MoC3OS2Cl7 (Pc): theory against experiment

Volume. Calculations give 22.19 Å³/atom with r2SCAN+U+rVV10. In the lab it is 23.39 Å³/atom (diffraction).